r²SCAN+rVV10 predicts that beryllium tungstate (BeWO$_4$) in #82 has a G of 11 GPa and a modulus of elasticity of 21 GPa.
DFT-r2SCAN gives La4IrCu2Si3HCl in R3m a cell volume per atom of 21.0 A^3/atom.
the study of adsorption in the RPA (on RPBE's orbitals and structures) gives the (001) surface of Ni2PtSi6 in C2/c (sites: 2) an E$_{top}$ − E$_{other}$ for CO (RPA, most favorable other site) of -0.10 eV.
When Fe3Pt (Cu3Au (L1_2) type, ordered, Pm-3m) is measured, the saturation moment per atom is 2.2 μB (extrapolated to 0 K, magnetization). When Fe3Pt (Pm-3m) is measured, the ordered moment is 2.7 μB (for Fe). DFT-r2SCAN predicts that Fe$_3$Pt in #194 has a largest local moment of 3.11 μB, a μ$_{0M}$ of 2.08 T, a modulus of the electron spin polarization P(E$_F$) of 60 % and an energy gain of the FM state over the most stable alternative spin configuration of 92 meV per magnetic atom.
DFT-r2SCAN gives KYPt7 in R-3m a cell volume per atom of 18.5 A^3/atom.
DFT-r2SCAN gives V16N17 in P1 an elongation of the Wulff shape of 1.08, a flatness of the Wulff polyhedron of 1.03, an area fraction of the dominant facet family in the Wulff shape of 9 %, an average surface energy of the equilibrium crystal shape of 2.77 J/m², a formation energy of a 5 nm nanoparticle of -1.070 eV atom⁻¹ and a Wulff crystal sphericity of 0.96.
DFT-r2SCAN predicts that LaOS in #64 has a theoretical density of 5.29 g/cm³, an energy relative to competing phases of -2 meV per atom and a cohesion energy of 6.14 eV atom⁻¹.
DFT-PBEsol gives W$_4$Ir$_4$In$_3$Ga in #215 a formation enthalpy of 0.08 eV atom⁻¹.
HSE06+D3 gives CuBe$_2$GaTe$_4$ in #82 a formation enthalpy of -0.39 eV atom⁻¹.
DD-r²SCANH with spin-orbit coupling gives half-Heusler ZrPtSn a bandgap difference (lowest direct − fundamental, DD-r2SCANH) of 0.97 eV.
DFT-r2SCAN gives Nb$_2$Cr$_3$Ni$_7$P$_{11}$S$_2$ in #156 a largest local moment of 1.59 μB, a μ$_{0M}$ of 0.00 T, a modulus of the electron spin polarization P(E$_F$) of 0.00 % and an energy gain of the FM state over the most stable alternative spin configuration of -40 meV per magnetic atom.
DFT-r2SCAN predicts that the (11-21) surface of Ni6BP2 in P-62m has a r2SCAN molecular adsorption energy of H$_2$O of -0.62 eV.